monoclinic SnGeSi$_{4}$O$_{12}$ [#5], (001) biaxial strain, ε = +1%
functional: mBJ
theoretical band gap: 5.72 eV

orthorhombic GeSi$_{2}$N$_{4}$ [#74]
functional: LAK
theoretical band gap: 2.95 eV

TiCu [P3m1]
functional: AM05
theoretical band gap: 0.00 eV

Ba2ZrTiO6 [P4mm]
functional: WC
theoretical band gap: 1.88 eV
lab value: Ba2ZrTiO6 (alloy, Pm-3m): band gap = 3.3 eV (diffuse reflectance)

cubic ZrCoP [#216]
functional: HSE03
theoretical band gap: 1.77 eV

InGaAl₈P₁₀ [Cm, no. 8], at the lattice parameters of InGaAl₈As₁₀
functional: r2SCAN+rVV10
theoretical band gap: 1.98 eV

orthorhombic YTlBr$_{4}$ [#65], [001] axis strained uniaxially by +0.75%
functional: WC
theoretical band gap: 2.80 eV

Li6NbAsO8 [P2]
functional: PBE0@PBE
theoretical band gap: 5.86 eV

Al4As3N [P-43m], on the lattice of Ga4As3N
functional: PBEsol
theoretical band gap: 0.00 eV

cubic Ba$_{3}$GeTe$_{4}$ [#221]
functional: RPBE
remark: doubtful
theoretical band gap: 0.57 eV

tetragonal PbCdGeS$_{4}$ [#82]
functional: PBE
theoretical band gap: 2.02 eV

ZrBr$_{2}$, ultrathin sheet
functional: HSE06@PBE
theoretical band gap: 1.14 eV

hexagonal InGaSSe [#187], (0001) biaxial strain, ε = +0.75%
functional: HSE06@PBE
theoretical band gap: 1.12 eV

orthorhombic ordered Ge$_{0.5}$Si$_{0.5}$O$_{2}$ [#20], [001] axis strained uniaxially by -1%
functional: PBEsol
theoretical band gap: 4.14 eV

monoclinic Pb$_{2}$LaNbO$_{6}$ [#12], (010) biaxial strain, ε = +1%
functional: HSE06@PBE
theoretical band gap: 3.10 eV

rhombohedral Ag$_{2}$TaNbO$_{6}$ [#148], [0001] axis strained uniaxially by +1%
functional: HSE06@PBE
theoretical band gap: 3.39 eV